Tl₂InGaTe₄ in I-42m, tetragonal | DFT-HSE06 | theoretical E_gap 0.94 eV; vs measured: Tl2InGaTe4 (alloy, I4/mcm): band gap 0.88 eV (photocurrent spectrum)
PbBiMn₂AlO₈ in C2/m, monoclinic | r2SCAN+U+rVV10 | theoretical E_gap 0.95 eV
RaSnO₃ in Pm-3m, cubic | G0W0 with spin-orbit coupling | theoretical E_gap 2.38 eV
CsLa₂AgSe₄ in Cmcm, orthorhombic | DFT-HSE06 | theoretical E_gap 2.11 eV
B1 calcium selenide | r2SCAN+rVV10 | theoretical E_gap 2.45 eV; vs measured: band gap 3.85 eV
ZrOSe in P213 | DFT-HSE06 | theoretical E_gap 2.93 eV
Hg₂In₄Sn₂SeS₁₁ in C2/m, monoclinic | DFT-HSE06 | theoretical E_gap 1.62 eV
LaCu₃ in P2₁/m, monoclinic | r2SCAN+rVV10 | theoretical E_gap 0.00 eV